Simulation summary

When Tl3SO4F (space group P-43m) (on the lattice of Cs3SO4F) is calculated with PBEsol, the calculated bandgap energy is 2.1 eV.
When ordered AlP0.5Sb0.5 (space group No. 160) is calculated with LDA, the calculated bandgap energy is 0.5 eV.
We ran HSE06 on Cu3Nb2O8 (space group No. 2) (remark: not the ground state) and found that its calculated bandgap energy is 2.9 eV. As measured, Cu3Nb2O8 (P-1) has a band gap of 2.5 eV (film, 145 nm, 295 K, UV-vis absorption edge).
When Zr4AuAlN2 (space group No. 187) is calculated with HSE06, the calculated bandgap energy is 0.0 eV.